DFT results

[PBE+D3] monoclinic Bi1 Na2 O4 Sb1 in C2, (100) surface plane, 14.7 Å film (remark: doubtful: it includes the strain energy of another functional's geometry): surface energy = 0.7 J/m2
[DFT-PBEsol] tetragonal Ge1 Li2 S4 Sr1 in I-42m: shear modulus (Hill average) = 24.78 GPa, Young's modulus (Hill average) = 62.80 GPa, elastic constant C11 = 88.15 GPa, elastic constant C12 = 29.93 GPa, elastic constant C13 = 29.77 GPa, elastic constant C33 = 57.52 GPa
[HSE06@PBE] Ba2HfO4 in I4/mmm, (001) surface, 20.4 Å film: ionization potential = 4.9 eV
[revPBE] BaCaGa4P4 in P-3m1, (11-20) surface, 5.9 Å film: density of states within about 0.2 eV of the Fermi level = 0.388 states/eV per atom
[MACE-MPA-0 (machine-learned potential)] trigonal Si2 Ta1 in P3_112, neutral Ta vacancy defect, 27-atom cell, Ta-rich: formation energy = 3.4 eV
[PET-OMat-S (machine-learned potential)] orthorhombic Au5 Cu1 Ni6 in Pmm2: highest zone-centre vibration of the computed cell = 270.9 cm⁻¹
[DFT-PBEsol] rhombohedral Au1 Pt1 in R-3m, (10-10) surface plane, 6.6 Å film (remark: doubtful: it includes the strain energy of another functional's geometry): surface energy = 1.6 J/m2
[DFT-PBEsol] orthorhombic Mo1 Nb1 Si4 in Cmmm: calculated band gap = 0.0 eV
[AM05] GaAlAs2 in Pmn21, Zn substituting for Ga, 1 in 8 (remark: doubtful: it includes the strain energy of another functional's geometry): substitution energy = 1.1 eV
[DFT-PBEsol] zinc-blende MgSe in F-43m, (110) surface, 10.5 Å film: electron affinity = 3.5 eV
[DFT-HSE06] zinc-blende BP, (110) surface plane, 6.4 Å film: calculated smallest direct gap = 2.369 eV [lab value: BP (F-43m): smallest direct gap 4.25 eV (film, photo- and electroreflectance)]
[DFT (LDA)] rhombohedral Cd1 Se5 Zn4 in R3m: calculated smallest direct gap = 0.663 eV [lab value: Cd0.2Zn0.8Se (alloy, zincblende, F-43m): band gap 2.37 eV (film, 300 K, spectroscopic ellipsometry)]
[DFT-r2SCAN] rhombohedral Al1 As1 In1 P1 in R3m, (11-20) surface plane, 10.1 Å film: ionization potential = 5.4 eV
[DFT-PBEsol] HfTiC2 in P4/mmm, V substituting for Ti, 1 in 8: substitution energy = 1.2 eV
[HSE03] PbZnSe2 in R3m, sheet, 1 layer: calculated smallest direct gap = 2.160 eV
[r2SCAN+rVV10] epsilon-MoO3, 2D form, 2 layers: electron effective mass = 0.68 m_e